{"compound": "anti-Ruddlesden–Popper Ca4As2O", "method": "LDA", "V/N [Å^3/atom]": 21.4}
{"compound": "copper gallium diselenide (CuGaSe2)", "space_group": "Cm", "method": "LDA", "V/N [Å^3/atom]": 21.1, "experiment": "CuGaSe2 (I-42d): volume = 21.76 Å³/atom (293 K, diffraction)"}
{"compound": "SbSBr", "space_group": "Pnma", "system": "+2% biaxial strain in the (010) plane", "method": "PBE+D3(BJ)", "V/N [Å^3/atom]": 26.9, "experiment": "unstrained SbSBr (Pnma): volume = 26.01 Å³/atom (diffraction)"}
{"compound": "scandium tantalate (ScTaO4)", "space_group": "Pnc2", "system": "under uniaxial strain of -0.8% in the [001] direction", "method": "MACE-MPA-0 (machine-learned potential)", "V/N [Å^3/atom]": 11.9}
{"compound": "Ir1 Ru5", "space_group": "P-6m2", "method": "PET-OMat-S (machine-learned potential)", "V/N [Å^3/atom]": 13.9}
{"compound": "Mg4 O7 Zn3", "space_group": "Cm", "system": "under uniaxial strain of +3% in the [001] direction", "method": "SevenNet-l3i5 (machine-learned potential)", "V/N [Å^3/atom]": 10.0}
{"compound": "Mg2 Sb1", "space_group": "Fm-3m", "method": "PBE", "V/N [Å^3/atom]": 27.8}
{"compound": "C1 Si1 Sn1 Ta1", "space_group": "Pmm2", "system": "external pressure of 10 GPa", "method": "PET-OMat-S (machine-learned potential)", "V/N [Å^3/atom]": 15.9}
{"compound": "HfTi3S8", "space_group": "I-42m", "method": "PBE", "V/N [Å^3/atom]": 19.2}
{"compound": "Hf1 Mo3 N6 Ti2", "space_group": "P3m1", "method": "r²SCAN", "V/N [Å^3/atom]": 10.2}
{"compound": "Bi2Te3", "space_group": "R-3m", "system": "-0.75% biaxial strain in the (0001) plane", "method": "PET-OMat-S+D3(BJ) (machine-learned potential)", "V/N [Å^3/atom]": 33.7, "experiment": "unstrained Bi2Te3 (R-3m): volume = 33.87 Å³/atom (diffraction)"}
{"compound": "rock-salt tin selenide", "system": "under uniaxial strain of +1.5% in the [001] direction", "method": "LDA", "V/N [Å^3/atom]": 26.6, "experiment": "unstrained SnSe (Fm-3m): volume = 27.27 Å³/atom (diffraction)"}
{"compound": "CaSnPb2", "space_group": "P4/mmm", "method": "PBEsol", "V/N [Å^3/atom]": 27.8}
{"compound": "Mn2NiGaN", "space_group": "P4/mmm", "method": "PBEsol", "V/N [Å^3/atom]": 10.6}
{"compound": "Ag5 Cu1 Sn2", "space_group": "Pm", "system": "under uniaxial strain of -0.5% in the [001] direction", "method": "PET-MAD-S 1.6 (machine-learned potential)", "V/N [Å^3/atom]": 18.1}
{"compound": "Zr3Mo3Si2", "space_group": "R32", "system": "-2% biaxial strain in the (0001) plane", "method": "PBEsol", "V/N [Å^3/atom]": 16.3}